Simulation summary

* FeCs₂BrF₆ [I4/mmm], -2.4% [110] uniaxial strain: DFT-r2SCAN volume 19.6 Å³ per atom
* NiAs-type SnPt: OFR2 volume 20.0 Å³ per atom [lab value: volume 19.78 Å³/atom (diffraction)]
* Li₃NaO₄ [P-1], ordering with P-1 symmetry, 56% of pairs unlike: DFT-r2SCAN (remark: doubtful: the cells may differ in a second way, such as a distortion that only some of them made, so their differences needn't come from the stated change) volume 9.7 Å³ per atom
* InAlSc₂Te₆ [Cm]: rev-vdW-DF2 volume 30.3 Å³ per atom
* Zn2SeTe [R3m]: OFR2 volume 25.0 Å³ per atom
* Cu₅MnSb [P4/mmm]: DFT-r2SCAN volume 14.5 Å³ per atom
* BiAg [Pmma]: rev-vdW-DF2 volume 24.7 Å³ per atom
* Pd₇W [I4/mmm], external pressure of 1.5 GPa: GFN1-xTB (tight binding) volume 15.6 Å³ per atom
* Al₂In₃P₂N₂As [Pm], +1% [001] uniaxial strain: DFT-r2SCAN volume 19.6 Å³ per atom
* Ni₄Zr₃Ge₂Si₂ [Immm], +3% biaxial strain parallel to (010): PET-OMat-S (machine-learned potential) volume 15.3 Å³ per atom
* SnFeU [P-62m]: DFT-r2SCAN (remark: doubtful) volume 20.1 Å³ per atom
* C₂H₆Br₅SeTa [Cmc2₁], +1.6% biaxial strain parallel to (100): r²SCAN+D3(BJ) volume 20.3 Å³ per atom
* AlSnIr₂Fe₂Ti₂ [P-4m2], -2% [110] uniaxial strain: DFT-HSE06 volume 13.9 Å³ per atom
* BaYAs [I4/mmm]: DFT-PBEsol volume 29.8 Å³ per atom
* pyrite-type palladium diselenide, +2% [010] uniaxial strain: DFT-PBEsol volume 19.5 Å³ per atom [lab value: unstrained PdSe2 (Pbca): volume 21.20 Å³/atom (diffraction)]
* CGeSi [P-3m1]: DFT-r2SCAN volume 16.2 Å³ per atom
* C₄H₄GaI₃N₂ [P-1]: r²SCAN+D3(BJ) volume 19.5 Å³ per atom [lab value: volume 19.56 Å³/atom (123 K, diffraction)]
* Fe₅VS₈ [Pm], external pressure of 10 GPa: PET-OMat-S (machine-learned potential) volume 13.9 Å³ per atom
* Mg₄Hg₃CdS₂Se₆ [Cm]: DFT-PBEsol volume 26.6 Å³ per atom
* Bi₃La₄Te [Fmmm]: DFT-PBEsol volume 34.6 Å³ per atom
* Fe4CoCu3B4 [Amm2]: PET-OMat-S (machine-learned potential) volume 9.2 Å³ per atom
* Ni₄PtFeMn₄ [P4mm]: HISS volume 13.4 Å³ per atom
* Al₃Mn₂Ru [P4/mmm]: SevenNet-0 (machine-learned potential) volume 13.5 Å³ per atom
* Ni₄PdCo₃ [C2/m], external pressure of 10 GPa: EAM (force field) volume 11.0 Å³ per atom
* rutile vanadium dioxide [P4₂/mnm], -1.5% [110] uniaxial strain: MACE-MPA-0 (machine-learned potential) volume 10.3 Å³ per atom [lab value: unstrained VO2 (P42/mnm): volume 9.77 Å³/atom (diffraction)]
* CoBa₂B₂O₆ [R-3m], +1.2% biaxial strain parallel to (0001): DFT-r2SCAN volume 12.6 Å³ per atom
* MnS [P42/mnm], at 5 GPa: DFT-PBEsol volume 18.0 Å³ per atom [lab value: MnS (F-43m) at ambient pressure: volume 21.95 Å³/atom (diffraction)]
* La₅BaS₈ [I-4]: r²SCAN+SOC volume 24.8 Å³ per atom
* NiIrCo₂ [P4/mmm]: DFT-PBEsol volume 11.4 Å³ per atom
* Fe₃UB₂ [P6/mmm], +4.5% biaxial strain parallel to (0001): DFT-HSE06 volume 10.9 Å³ per atom [lab value: unstrained Fe3UB2 (P6/mmm): volume 11.04 Å³/atom (diffraction)]
* titanium dioxide (TiO₂) [P6₃/mmc]: DFT-PBEsol volume 24.3 Å³ per atom [lab value: TiO2 (P42/mnm): volume 10.41 Å³/atom (diffraction)]
* Sc₄GaC₂Pb [P-6m2]: BEEF-vdW volume 18.3 Å³ per atom